Benchmark for cubic GeV4S8

Bulk modulus
- calculated, r²SCAN: 64 GPa
- measured: 105 GPa (give or take 4, at room temperature, by x-ray diffraction under pressure, on a powder)

Lattice constant a
- calculated, PBE: 9.706 Å
- measured: 9.655 Å (300 K, diffraction)
- measured: 9.667 Å (300 K, x-ray powder diffraction)
- measured: 9.657 Å (cubic lacunar spinel, 300 K, synchrotron powder XRD)

Density
- calculated, r²SCAN: 3.77 g/cm³
- calculated, r²SCAN+rVV10: 3.84 g/cm³
- calculated, HSEsol: 3.88 g/cm³
- calculated, PBE: 3.871 g/cm³
- measured: 3.932 g/cm³ (cubic, calculated from X-ray cell)